First-principles data

Task: estimate the r2SCAN+U result for monoclinic HfTiO₄ (P2/c) (treated as non-magnetic).
Answer: ΔE_f -3.6 eV/atom
In experiments on HfTiO4 (orthorhombic alpha-PbO2 type, disordered, Pbcn), the formation enthalpy is -2034 kJ/mol (powder, 298 K, oxide-melt solution calorimetry with tabulated oxide enthalpies).

Task: estimate the r²SCAN result for tetragonal Sc₅CS₄ (I4/m).
Answer: rigidity modulus 73 GPa and tensile modulus 178 GPa

Q: What does a Pourbaix diagram (r2SCAN, with tabulated energies of ions and oxides) give for α-Zr(SO₄)₂ (pH: 7)?
A: The ΔG_pbx (pH 7, 1.23 V) is 0.24 eV/atom, the atomic fraction lost to dissolution or gas evolution at pH 7 and 1.23 V (excluding O and H) is 67 % and the V(O-containing solid products)/V(parent) at pH 7, E = 1.23 V is 0.3.

Q: What does r²SCAN give for monoclinic Ca₂TbRuO₆ (P2₁/c) (remark: 4f moments left out)?
A: The maximum atomic magnetic moment μ_max is 1.61 μB, the J_s is 0.00 T and the E(lowest non-FM order) − E(FM) is -25 meV per magnetic atom.

Task: estimate the r²SCAN result for Ca3GeN (Pm-3m).
Answer: mean atomic volume 22 Å³ per atom
When Ca3GeN (Pm-3m) is measured, the volume is 21.53 Å³/atom (diffraction).

Q: What does r2SCAN+U, with HSE06's ε∞ give for cubic Mg₃NiO₄ (Pm3̄m)?
A: The frequency of the highest optical mode at the Γ point (LO–TO splitting included) is 681 cm-1.

Q: What does r2SCAN+rVV10 give for monoclinic GaAlTe₃ (Cc)?
A: The ΔE_f is -0.5 eV/atom.

Task: estimate the r²SCAN result for tetragonal NbIn (P4/mmm).
Answer: net magnetic moment μ 0.0 μB/atom

Task: estimate the r²SCAN result for the (100) face of monoclinic InIr₂O₆ (P2₁/m).
Answer: γ_surf 1.2 J/m²

Task: estimate the the Boltzmann equation for a metal (on r2SCAN's electron-phonon coupling, with PBEsol's spin-orbit correction) result for cubic LiAu₃ (Pm3̄m).
Answer: electronic mean free path ℓ at T = 300 K from r²SCAN, with any spin–orbit coupling correction included 18.9 nm, phonon-limited electrical resistivity at 300 K (r2SCAN, including any spin-orbit correction) 9.65 μΩ-cm, electron transport relaxation time τ_tr at 300 K (Drude model, r2SCAN, incl. any SOC correction) 14.6 fs, resistivity anisotropy ρ_max/ρ_min (r2SCAN, with any spin-orbit correction) 1.00 and phonon-limited resistivity at 300 K along the most conductive direction (r2SCAN, with any spin-orbit correction) 9.65 μΩ-cm

Q: What does r2SCAN+rVV10 give for InGaTe (P3m1)?
A: The density ρ is 6.42 g cm⁻³, the formation energy with respect to competing phases is 109 meV atom⁻¹, the cohesion energy is 2.90 eV/atom and the D(E_F) is 0.30 per eV per atom.

Task: estimate the HSE06 result for ZrW2O8 (C2/c).
Answer: calculated smallest direct gap 5.05 eV and calculated E_g^SOC 4.99 eV
Experiment gives ZrW2O8 (P213) a band gap of 4.0 eV. Experiment gives ZrW2O8 (P213) a band gap of 4.0 eV (powder).